First-principles data

When a (110)-oriented tetragonal Co<sub>2</sub>Pd surface (I4/mmm) (9.4 Å film) is calculated with DFT-PBE, the surface energy is 1.91 J/m².
When tetragonal TiNiSi (P4/nmm) is calculated with DFT-PBE, the lattice constant a is 3.609 Å and the lattice constant c is 6.209 Å.
When a (010)-oriented monoclinic Ga<sub>3</sub>AlN<sub>2</sub>P<sub>2</sub> surface (Cm) (3.5 Å film) is calculated with HSE06@PBE, the calculated smallest direct gap is 3.666 eV.
When the (010) surface of InGa2Sb3 (Cm) (13.5 Å film) is calculated with DFT-r2SCAN, the surface energy is 0.53 J/m².
We ran DFT-PBE on a zirconium-on-hafnium substitution (Zr<sub>Hf</sub>) in FeB-type HfSi (1 in 16) and found that its density of states within about 0.4 eV of the Fermi level is 0.287 states/eV per atom.
When a (010)-oriented monoclinic Ga<sub>3</sub>PAsSb surface (Cm) (8.2 Å film) is calculated with DFT-PBE, the mean distance to the nearest neighbour is 2.437 Å, the distance between the film's outermost nuclei is 7.040 Å and the shortest distance between two atoms is 2.348 Å.
Experiment gives bulk Bi2S1.5Te1.5 (alloy, R-3m) a band gap of 0.2 eV (ARPES at 10-80 K). We ran DFT-HSE06 on a two-dimensional (2D) nanosheet of monoclinic ordered Bi<sub>2</sub>S<sub>1.5</sub>Te<sub>1.5</sub> (C2/m) (1 layer) and found that its calculated smallest direct gap is 1.266 eV.
We ran r2SCAN+rVV10 on a (110)-oriented thortveitite-type Mg<sub>2</sub>As<sub>2</sub>O<sub>7</sub> surface (C2/m) (5.1 Å film) (remark: doubtful: it includes the strain energy of another functional's geometry) and found that its surface energy is 0.86 J/m².
When GeTe (R3m) is measured, the electron affinity is 4.2 eV (2e+20 carriers per cm³, from Al-Al2O3-GeTe junction, tunnelling). We ran DFT (LDA) on the (11-20) surface of alpha-GeTe (R3m) (16.9 Å film) and found that its electron affinity is 4.41 eV.
We ran SevenNet-l3i5+D3(BJ) (machine-learned potential) on a neutral sulfur vacancy defect (Vac<sub>S</sub>) (site 1 of 6) in trigonal CdZn<sub>5</sub>S<sub>6</sub> (P3m1) (36-atom cell, from the pure elements) and found that its formation energy is 4.20 eV.
When a (100)-oriented orthorhombic NiSi surface (Pnma) (10.3 Å film) is calculated with DFT-PBE (remark: doubtful: it includes the strain energy of another functional's geometry), the surface energy is 2.08 J/m².
We ran DFT-PBE on monoclinic In<sub>2</sub>GaAl<sub>3</sub>P<sub>6</sub> (Cm) and found that its mean electronic relative permittivity is 9.399 and its long-wavelength refractive index (mean over directions) is 3.066.